First-principles data

formula, space group, lab value, method, "min. cell-doubling phonon freq. (r2SCAN, imaginary as negative) [cm⁻¹]", "max. phonon frequency at q = 0 (r2SCAN, without NAC) [cm⁻¹]", lowest optical phonon frequency ω_opt(Γ) in r2SCAN (< 0 if imaginary) [cm⁻¹], phonon DOS centroid (r2SCAN) [cm⁻¹], zero-point vibrational energy (ZPVE) from the r2SCAN meta-GGA [meV atom⁻¹], ratio of the frequencies just above and just below the lowest phonon gap in r2SCAN (1 for a gapless spectrum)
erbium gallium telluride (Er3GaTe2), No. 71, -, "r2SCAN+rVV10, harmonic", 40, 190, 61, 113, 20.9, 1
TaSe3, P21/m, -, "r2SCAN+rVV10, harmonic", 16, 263, 53, 159, 29.6, 1
zinc-blende ZnS, No. 216, "highest zone-centre phonon 277.5 cm⁻¹ (16 K, Raman scattering)", "r2SCAN+rVV10, harmonic", 70, 279, 279, 217, 40.4, 1.3